Computed values

PBE+D3(BJ) run on BiVC2 (space group P63mc), +1.2% biaxial strain in the (0001) plane finished: theoretical band-gap energy = 0.00 eV
HSE06@PBE run on WMoTe4, sheet finished: theoretical Eg (direct) = 1.533 eV
DFT-PBE run on Na4TeO5 (space group P-1), -2.4% biaxial strain in the (100) plane finished: average electron effective mass = 0.44 m₀
PET-OMat-S (machine-learned potential) run on Fe₂PtNi₅ (space group Pmmm), (100) biaxial strain, ε = -1.2% finished: energy difference ΔE with respect to the unstrained lattice = 2.822 meV atom⁻¹, average in-plane stress (tensile positive) = -3.249 GPa
DFT-PBE run on TaNbP₂ (space group C2), (010) biaxial strain, ε = -1% finished: energy difference ΔE with respect to the unstrained lattice = 4.005 meV atom⁻¹, average in-plane stress (tensile positive) = -3.921 GPa
GW (G₀W₀@PBE) run on HgBe₃S₂Se₂ (space group Pmm2), (010) biaxial strain, ε = -2% finished: theoretical band-gap energy = 2.31 eV
DFT (LDA) run on V2O5 (space group Pmmn) finished: V/N = 11.6 Å³/atom [experiment: volume = 12.65 Å³/atom (diffraction)]
HSEsol run on Mo2S3Se, sheet finished: theoretical band-gap energy = 2.25 eV